{"formula": "W₂SSe₃", "sg": "Pmn2₁", "case": "biaxial ε∥ = -0.75%, (001) plane", "xc": "GFN1-xTB (tight binding)", "calculated electronic band gap [eV]": 1.40}
{"formula": "Zr₃La₄O₁₂", "sg": "R-3", "case": "+4.5% shear deformation between [11-20] and [0001]", "xc": "PBEsol", "hole effective mass (harmonic mean over directions) [mₑ]": 1.070, "strain energy per atom [meV/atom]": 6.648, "shearing stress [GPa]": 3.483}
{"formula": "LiVOS", "sg": "P3m1", "xc": "PET-OMat-S (machine-learned potential)", "remark": "doubtful: it relaxed to a cell whose proportions differ from the given one's by over 8%", "lowest zone-center optical phonon frequency (negative if imaginary) [cm⁻¹]": 95.32}
{"formula": "magnesium plumbide (Mg₂Pb)", "sg": "Fm-3m", "case": "constrained to the Mg₂Sn lattice", "xc": "r2SCAN", "GH [GPa]": 33.04, "VRH Young's modulus [GPa]": 80.71, "elastic stiffness constant C11 [GPa]": 85.51, "elastic stiffness constant C12 [GPa]": 29.71, "elastic stiffness constant C44 [GPa]": 36.98, "experiment": "unstrained Mg2Pb (Fm-3m): shear modulus 28.4 GPa (Voigt average from measured stiffnesses), Young's modulus 68.2 GPa, C11 71.7 GPa, C12 22.1 GPa, C44 30.9 GPa"}
{"formula": "lead dihydride (PbH₂)", "sg": "Fm-3m", "xc": "LDA", "remark": "doubtful", "density of states within about 0.2 eV of the Fermi energy [states/eV per atom]": 0.152}
{"formula": "kyanite (Al₂SiO₅)", "sg": "P-1", "case": "+1.5% axial strain in the [001] direction", "xc": "PBEsol", "conduction-band effective mass [mₑ]": 0.40}
{"formula": "rock-salt lithium iodide", "xc": "GW (G0W0 from PBE)", "calculated direct gap Eg,dir [eV]": 5.963, "experiment": "band gap 6.0 eV"}
{"formula": "elpasolite (dipotassium sodium hexafluoroaluminate)", "case": "biaxial ε∥ = -0.75%, (111) plane", "xc": "PBE", "volume per atom [Å3/atom]": 13.9, "experiment": "unstrained K2NaAlF6 (Fm-3m): volume 13.36 Å³/atom (diffraction)"}